{"compound": "La5YIr3", "space_group": "Cm, no. 8", "system": "(001) surface, slab: large", "method": "RPBE", "oxygen adsorption energy calculated with the RPBE functional [eV]": -1.97, "energy of adsorption of OH (GGA-RPBE) [eV]": -1.60, "E_ads(O) − E_ads(OH) (RPBE) [eV]": -0.38}
{"compound": "Li4Cd2Sn2SeS7", "space_group": "P1, no. 1", "method": "HSE06", "calculated smallest direct gap [eV]": 2.81, "calculated band gap including spin-orbit coupling [eV]": 2.78}
{"compound": "Ti4Ir2C3", "space_group": "P-3m1", "method": "r2SCAN", "enthalpy of formation [eV/atom]": -0.78}
{"compound": "LaGaF", "space_group": "R-3m, no. 166", "method": "a learned potential, on slabs that it relaxed and DFT didn't", "Wulff-averaged surface energy from slabs optimized by a machine learning interatomic potential without DFT relaxation [J/m^2]": 0.93, "surface area share of the dominant form in the equilibrium morphology (slabs relaxed by ML potential, not DFT) [%]": 32, "flatness of the equilibrium crystal shape from slabs relaxed with a machine-learning potential rather than DFT": 1.51, "equilibrium crystal shape (ECS) elongation from MLFF-relaxed slabs without DFT relaxation": 1, "equilibrium morphology sphericity (slabs optimised by ML potential, not by DFT)": 0.91}
{"compound": "MgCuGaSn3As6", "space_group": "P21, no. 4", "method": "r2SCAN+rVV10", "crystal density [g/cm3]": 5.21, "energy above the convex hull of competing phases [meV per atom]": 104, "cohesion energy [eV/atom]": 3.29, "density of states at the Fermi level [per eV per atom]": 0.14}
{"compound": "HoPaO4", "space_group": "P42/mmc", "method": "HSE06", "remark": "4f levels left out", "calculated smallest direct gap [eV]": 4.68}
{"compound": "AgInSi2O6", "space_group": "C2/c", "system": "Al on Si's site", "method": "the study of a defect (r2SCAN, against HSE06's band edges, with one trapped carrier's self-interaction removed)", "E_f(defect) at E_F = (E_V + E_C)/2 for the most favorable chemical potentials [eV]": 0.26}
{"compound": "copper trifluoride (CuF3)", "space_group": "Fd-3m, no. 227", "method": "r2SCAN+U", "bulk modulus [GPa]": 62}
{"compound": "MnAl2Si", "space_group": "P63/mmc", "system": "(10-12) surface", "method": "r2SCAN", "γ_surf [J/m^2]": 1.50}
{"compound": "BaPd", "space_group": "Cmcm, no. 63", "method": "PBEsol", "modulus of rigidity [GPa]": 15, "Young's modulus (Y) [GPa]": 40}
{"compound": "Y4ZrN5", "space_group": "I4/m", "method": "r2SCAN", "elongation of the crystal's equilibrium form": 1, "equilibrium morphology flatness": 1.04, "average surface energy of the equilibrium crystal shape [J/m^2]": 1.21, "formation energy of a 5 nm nanoparticle [eV/atom]": -1.809, "equilibrium morphology sphericity": 0.81}
{"compound": "BeGa2GeAs4", "space_group": "I-42m, no. 121", "method": "HSE06", "calculated band gap E_g [eV]": 1.36}
{"compound": "Mg12Zn3NbTe16", "space_group": "I-42m", "method": "r2SCAN+rVV10", "crystal density [g/cm3]": 4.20, "energy above the convex hull of competing phases [meV per atom]": 93, "cohesion energy [eV/atom]": 3.11}
{"compound": "K4Ge3Si16B4", "space_group": "P-43n, no. 218", "method": "HSE06", "calculated smallest direct gap [eV]": 1.80, "calculated band gap including spin-orbit coupling [eV]": 1.74}
{"compound": "LiSm2Ni2", "space_group": "P4/mbm", "method": "PBEsol", "volume [Å^3/atom]": 19.8}
{"compound": "Mg2Be6Te3Se5", "space_group": "P1, no. 1", "method": "r2SCAN+rVV10", "magnetic moment per atom [Bohr magnetons per atom]": 0.00}
{"compound": "Pt8AlSnGe6", "space_group": "Pm, no. 6", "method": "r2SCAN", "bulk modulus [GPa]": 156}
{"compound": "Mg2Cr3N5", "space_group": "R-3m, no. 166", "method": "r2SCAN", "modulus of rigidity [GPa]": 152, "Young's modulus (Y) [GPa]": 373}
{"compound": "Na2BaHgTe2", "space_group": "P-3m1, no. 164", "method": "r2SCAN+rVV10", "bulk modulus [GPa]": 27}
{"compound": "BaZn4S5", "space_group": "P213, no. 198", "method": "r2SCAN+rVV10", "volume [Å^3/atom]": 21.8}
{"compound": "Cs9SbTe3", "space_group": "P4/mmm, no. 123", "method": "r2SCAN+rVV10", "volume [Å^3/atom]": 54.7}
{"compound": "cubic germanium monotelluride", "method": "r2SCAN+rVV10", "enthalpy of formation [eV/atom]": -0.02, "experiment": "GeTe (R3m): formation enthalpy = -7.8 kcal/mol (298 K)"}
{"compound": "Cu3AsS4", "space_group": "I-42m, no. 121", "method": "an optimally tuned hybrid with spin-orbit coupling", "calculated band gap E_g [eV]": 1.15, "experiment": "band gap = 1.2 eV"}
{"compound": "Rh3SbTe2", "space_group": "P63/mmc", "system": "(10-13) surface", "method": "r2SCAN+rVV10", "γ_surf [J/m^2]": 0.90}